Calculations on rutile GeO₂(100) (space group P4₂/mnm, No. 136) (20.1 Å thick layer) with HSE06@PBE yield a calculated smallest direct gap of 3.221 eV. Experimentally, bulk GeO2 (rutile, P42/mnm) has a band gap of 4.68 eV (10 K, optical absorption). With DFT (PBEsol), we obtain for hafnium zirconium titanium nitride (HfZr₂TiN₄) (space group P2/m, No. 10) a density of states within about 0.4 eV of the Fermi level of 0.360 states/eV per atom, a shear modulus (Hill average) of 167.8 GPa, a Young's modulus (Hill average) of 418.1 GPa and a Poisson's ratio (Hill average) of 0.246. Calculations on the (101) surface of NiIn2 (space group I4/mcm) (6.3 Å film) with DFT (PBE) yield a work function of 4.21 eV. With PBE+D3(BJ), we obtain for an atomically thin sheet of tin platinum sulfide (SnPtS₄) (space group P2/m, No. 10) (2 monolayers) a mean distance to the nearest neighbour of 2.429 Å, a height between the outermost atoms of 8.164 Å and a mean spacing of the layers of 5.345 Å. With DFT (PBEsol), we obtain for a (010) slab of iron nickel boride (FeNiB₂) (space group Pmc2₁, No. 26) (7.8 Å thick layer) a work function of 5.18 eV. Calculations on CuPt-ordered InAs₀.₅Sb₀.₅(11-20) (4.5 Å thick layer) with DFT (PBEsol) yield an ionization energy of 4.96 eV. With DFT (PBE), we obtain for a (010) slab of tantalum niobium nitride (Ta₂NbN₃) (space group Amm2, No. 38) (4.4 Å thick layer) a work function of 4.10 eV. Calculations on LaSi₂NbO₈ (space group I-4m2, No. 119) with optB88-vdW (remark: doubtful: it includes the strain energy of another functional's geometry) yield an energy of formation of -2.99 eV/atom. Calculations on rock-salt HfC (space group Fm-3m) with DFT (PBE) yield a density of states within about 0.2 eV of the Fermi level of 0.142 states/eV per atom. With SevenNet-0 (machine-learned potential), we obtain for A-La₂O₃(0001) (12.1 Å thick layer) a surface energy of 0.67 J/m2. With DFT (PBE), we obtain for oxygen on the nitrogen site (next to 2 Nb and 4 Ta) in ordered Ta₀.₅Nb₀.₅N (space group Pmm2, No. 25) (25% O doping) (remark: doubtful) a density of states within about 0.4 eV of the Fermi level of 0.336 states/eV per atom. With PW91, we obtain for the (11-20) surface of Cd4HgTe5 (space group R3m) (9.2 Å film) an electron affinity of 3.69 eV. With DFT (PBE), we obtain for Nb₂HfCN₂(001) (space group Immm, No. 71) (4.7 Å thick layer) a work function of 3.66 eV. Calculations on Cd₂Cs₂I₅Br (space group I4/mmm, No. 139) with MACE-MPA-0 (machine-learned potential) yield an elastic Debye temperature of 128.3 K. With DFT-LDA, we obtain for a (100) slab of manganese phosphide (MnP) (space group Pnma, No. 62) (5.1 Å thick layer) a work function of 4.90 eV. Calculations on ordered TiSi₀.₅Ge₁.₅(100) (space group C2, No. 5) (6.5 Å thick layer) with PW91 yield a density of states within about 0.2 eV of the Fermi level of 0.683 states/eV per atom. Calculations on a (11-20) slab of magnesium cadmium zinc sulfide (MgCdZn₂S₄) (space group P3m1, No. 156) (5.9 Å thick layer) with PET-MAD-S 1.6 (machine-learned potential) yield a surface energy of 0.52 J/m2. With PBE+U, we obtain for nickel on the lithium site (site 3 of 3) in Li₄H₈O₄Br₃Cl (space group Pm, No. 6) (25% Ni doping) a net spin moment of the cell of 1 μB and a largest spin moment on one atom of 0.950 μB. Calculations on Pb₂Cs₂Cl₃IBr₂ (space group Pmm2, No. 25) with DFT (PBEsol) yield a lattice constant a of 5.577 Å, a lattice constant b of 6.084 Å, a lattice constant c of 11.59 Å, a density of 4.533 g/cm³, a mean distance to the nearest neighbour of 3.060 Å and a mean distance from Cs to its 10 nearest neighbours of 4.018 Å. With MACE-MPA-0 (machine-learned potential), we obtain for the (001) surface of InNbO4 (space group P2/c) (10.4 Å film) a surface energy of 1.06 J/m2. Calculations on a (100) slab of tantalum tungsten oxide (TaWO₄) (space group Cmmm, No. 65) (14.0 Å thick layer) with DFT (PBEsol) yield a mean distance to the nearest neighbour of 1.974 Å, a distance between the film's outermost nuclei of 13.58 Å and a shortest distance between two atoms of 1.867 Å. With DFT (PBEsol), we obtain for a substitutional palladium dopant in Pt (space group Fm-3m, No. 225) (sublattice concentration 1/27) a substitution energy of -0.10 eV. Calculations on the neutral sulfur vacancy in Al₄TeSe₂S (space group P3m1, No. 156) (supercell size: 32 atoms) with PBE+D3 yield a calculated widest gap near the Fermi level of 0.347 eV and a calculated gap between filled and empty levels of 0.347 eV. With DFT (PBE), we obtain for ε-SnAg₃(001) (5.3 Å thick layer) a work function of 4.33 eV.